formula, symmetry, system, functional, remark, atomic volume [Å³/atom], experiment
rhombohedral CsNbF6 (cesium hexafluoroniobate), "R-3, no. 148", uniaxially strained by -1.5% along [0001], GGA-PBEsol, doubtful, 18.5, unstrained CsNbF6 (R-3): volume 18.22 Å³/atom (diffraction)